- Ag₄SiGeS₆ (space group #8), 8 GPa: HSE calculated bandgap 2.06 eV
- PbMgPF (space group #129): GLLB-SC hole conductivity effective mass (directional harmonic mean) 1.666 m₀
- Sn₅SiC₄ (space group #160), 8 GPa: rev-vdW-DF2 volume per atom 15.9 Å³ per atom
- ScWN₃ (space group #12), fixed YWN₃ cell: GGA-PBEsol calculated lowest direct bandgap 0.401 eV
- HfTiZr2O2 (space group P1): GGA-PBEsol volume per atom 14.6 Å³ per atom
- Pd₂CuSn (space group #123): MACE-MPA-0 (machine-learned potential) (remark: without LO-TO splitting) highest Γ-point phonon frequency 183 1/cm
- CuMnO₂ (space group #2), uniaxial [100] strain of +2%: GGA-PBEsol net magnetization 0.00 μB per atom
- MnFe₃Ge₄ (space group #146): PBEsol+DMFT largest local d moment surviving at long times in the paramagnet 1.355 Bohr magnetons, largest instantaneous d-shell moment m_inst 2.284 Bohr magnetons, quasiparticle mass enhancement 2.109
- In₂TaNbO₈ (space group #3), +1.2% (010) biaxial strain: GGA-PBEsol total energy per atom referenced to zero strain 2.778 meV atom⁻¹, direction-averaged in-plane stress σip (positive for tension) 3.315 GPa
- ZrMo₃ (space group #225): PET-OMat-S (machine-learned potential) enthalpy of formation 0.00 eV per atom
- Ca₄As₂HBr (space group #166): PET-OMat-S+D3(BJ) (machine-learned potential) Hill-averaged shear modulus GH 18.51 GPa, aggregate Young's modulus Y (VRH) 47.06 GPa, C11 69.17 GPa, C12 26.92 GPa, C13 27.21 GPa, C33 32.50 GPa
- BF₂ (space group #225): rev-vdW-DF2 calculated bandgap 0.00 eV
- W2Pt4Ni3 (space group C2/m), +2.4% uniaxial strain along [100], other dimensions held: r²SCAN nearest-neighbor distance averaged over all atoms 2.612 Å, shortest bond length from Pt to its first coordination sphere 2.602 Å, longest Pt–X distance (X = first-shell neighbor) 2.833 Å
- Cd₅Zn₂S₆Se (space group #160): PET-OMat-S+D3(BJ) (machine-learned potential) enthalpy of formation -0.69 eV per atom
- YAsS (space group #62): WC calculated bandgap 0.00 eV
- 1T-TaS2 (space group P-3m1): r²SCAN+D3(BJ) volume per atom 19.3 Å³ per atom; vs lab value: TaS2 (Fmm2): volume 35.06 Å³/atom (diffraction)
- TaAsS (space group #129): MACE-MPA-0 (machine-learned potential) (remark: without LO-TO splitting) highest Γ-point phonon frequency 275 1/cm
- LuIrAl (space group #189), -1.2% (0001) biaxial strain: r²SCAN strain perpendicular to the (0001) plane 2.189 %
- phosphorus (P) (space group #166), 6 GPa: HSE06+D3 relative change in volume ΔV/V0 -34.03 %
- Ca₄TiN₄ (space group #2): r²SCAN volume per atom 15.8 Å³ per atom; vs lab value: volume 15.77 Å³/atom (diffraction)
- MgLa2SiSe6 (space group R-3): r²SCAN hole conductivity effective mass (directional harmonic mean) 0.456 m₀, C11 90.49 GPa, C13 20.90 GPa, C33 50.07 GPa, C44 2.74 GPa
- Sn₇C₃ (space group #8): r²SCAN (remark: doubtful) density of states N(E) averaged over approximately EF ± 0.2 eV 0.186 states/eV per atom
- Sn2SbTe2Se (space group Pm): optB88-vdW enthalpy of formation -0.17 eV per atom
- BaSrCa2Se8 (space group P422): HSE crystallographic density Dx 4.795 g/cm^3, nearest-neighbor distance averaged over all atoms 2.655 Å, lattice parameter a 6.388 Å, cell parameter along the c axis 7.949 Å, average distance from the Se site to its first coordination shell 2.386 Å